crystal, space group, functional, net moment [μB per atom], lab value
AlCuPt, P-3m1, r²SCAN, 0.00, -
AlPt2Sc, Pnma, r²SCAN, 0.00, -
GdNi2B2C, I4/mmm, r²SCAN, 1.22, "saturation moment per atom 1.2 μB (single crystal, in a saturating field, 1.5 K, extraction magnetometry)"
V2Ta2Hf3O13, C2/m, PBE, 0.00, -
W2ReB3, Cmcm, r²SCAN, 0.00, -
Al2Y3Li5Si4, Immm, PBE, 0.00, -
Ba2TeCl3, P1, r2SCAN+rVV10, 0.00, -
Rh3OsHf3Mg, P4/nmm, PBE, 0.00, -